Computed values

* ordered GeS0.5Se0.5 [R-3m]: r2SCAN volume per atom 20.8 Å³ per atom
* M-YNbO4: HSE06 calculated smallest direct gap 5.381 eV [observed: band gap = 4.55 eV (monoclinic fergusonite, powder, UV-vis diffuse reflectance)]